DFT results

Task: estimate the GW (G0W0 from PBEsol) result for Cd3Se2Te [Pmm2] (on the lattice of Hg3Se2Te).
Answer: computed band gap 0.92 eV

Task: estimate the B3LYP result for w-boron nitride [P63mc] (uniaxial [1-100] strain of -1.2%).
Answer: computed band gap 7.27 eV
Experimentally, unstrained BN (hexagonal, P63/mmc) has a band gap of 6.4 eV (approximate).

Task: estimate the HSEsol result for cubic Rb2SeCl6 [Fm-3m].
Answer: computed band gap 3.37 eV

Q: What does HSE06 give for tetragonal RbNa2BN2 [I4/mmm] (fixed KNa2BN2 cell)?
A: The computed band gap is 3.49 eV.

Task: estimate the MS1 result for rhombohedral Nb2V3Fe [R-3m] ((0001) in-plane biaxial strain of -1.5%).
Answer: computed band gap 0.00 eV

Q: What does DD-RSH-CAM give for orthorhombic BeCd4Se3Te2 [Imm2] (P = 3 GPa)?
A: The computed band gap is 1.82 eV.

Q: What does HSE06 give for L11 PtCu ((11-20) in-plane biaxial strain of +3%)?
A: The computed band gap is 0.00 eV.

Q: What does r2SCAN+D3(BJ) give for Hg2Br3I [Cm] (at 2 GPa)?
A: The computed band gap is 1.78 eV.

Q: What does HSE06 give for ScMoN3 [Pmc21]?
A: The computed band gap is 1.80 eV.

Task: estimate the evGW0@r2SCAN result for cubic Sr2LaFeO6 [Fm-3m] (remark: not the ground state).
Answer: computed band gap 2.65 eV

Q: What does r²SCAN give for SnZrICl5 [P1] (remark: doubtful: this method may have relaxed the cell to another structure than the given one)?
A: The computed band gap is 2.76 eV.

Task: estimate the r2SCAN+D3(BJ) result for orthorhombic RbBeBr3 [Cmc21].
Answer: computed band gap 5.05 eV

Q: What does HSE12 give for trigonal PdAuIn2 [P-3m1] (+3% biaxial strain parallel to (0001), zero out-of-plane strain)?
A: The computed band gap is 0.00 eV.

Task: estimate the r²SCAN result for GeS2 [I-42d].
Answer: computed band gap 2.96 eV
Experiment gives GeS2 (amorphous) an optical gap of 3.2 eV (298 K, approximate).

Q: What does HSE06 give for rhombohedral GeSbTe3 [R3m] (uniaxial ε_[1-100] = -2.4%, ε_⊥ = 0)?
A: The computed band gap is 0.00 eV.

Task: estimate the WC result for cubic ordered Ti0.25Zr0.75 [Pm-3m].
Answer: computed band gap 0.00 eV
In experiments on Ti0.25Zr0.75 (alloy, α (hcp), P63/mmc), the band gap is 0 eV (a metal, no gap).

Task: estimate the PBEsol result for tetragonal LaFeGa5 [P4/mmm] (fixed ScFeGa5 cell).
Answer: computed band gap 0.00 eV

Q: What does SCAN0 give for alpha-mercury(II) sulfide?
A: The computed band gap is 3.16 eV.
Measurements on it find a band gap of 2.0 eV (red form).

Q: What does LDA (VWN) give for tetragonal RhCu2Al [P4/mmm]?
A: The computed band gap is 0.00 eV.

Task: estimate the PBEsol result for monoclinic yttrium sesquioxide [C2/m] (fixed Nd2O3 cell).
Answer: computed band gap 3.86 eV
Experimentally, unstrained Y2O3 (cubic, Ia-3) has a band gap of 5.6 eV.

Task: estimate the DD-RSH-CAM result for β-cristobalite-type germanium(IV) oxide [I-42d].
Answer: computed band gap 8.41 eV
In the lab, GeO2 (rutile, P42/mnm) shows a band gap of 4.6 eV (single crystal, spectroscopic ellipsometry).

Q: What does r2SCAN+rVV10 give for monoclinic ordered CuIn0.5Ga0.5O2 [C2/m]?
A: The computed band gap is 0.85 eV.

Task: estimate the r2SCAN+rVV10 result for GeAl2ZrO6 [P-3m1].
Answer: computed band gap 0.00 eV

Q: What does HSE06 give for Rh2ZnIn [P4/mmm] (on the lattice of Rh2ZnAl)?
A: The computed band gap is 0.00 eV.

Task: estimate the HSE12s result for CsNa2Bi [Pmmn] (-1% uniaxial strain along [010]).
Answer: computed band gap 0.41 eV

Task: estimate the PBEsol result for ScGaY2N4 [Cmmm].
Answer: computed band gap 0.53 eV

Q: What does HSE06 give for L21 ScPd2In?
A: The computed band gap is 0.00 eV.

Task: estimate the HSE06 result for zinc-blende AlP [F-43m] (-1.5% biaxial strain in the (111) plane).
Answer: computed band gap 2.18 eV
Measurements on unstrained AlP (F-43m) find a band gap of 2.45 eV (300 K, indirect).

Task: estimate the HSE06 result for tetragonal CsCd4P3 [P4/mmm].
Answer: computed band gap 1.20 eV

Q: What does HSE06 give for CsAuF6 [R-3m] (+1% biaxial strain in the (0001) plane)?
A: The computed band gap is 4.77 eV.

Task: estimate the r²SCAN result for rhombohedral LaPt4Al3 [R-3m].
Answer: computed band gap 0.00 eV

Q: What does HSEsol give for orthorhombic TiWTaC3 [Imm2]?
A: The computed band gap is 0.00 eV.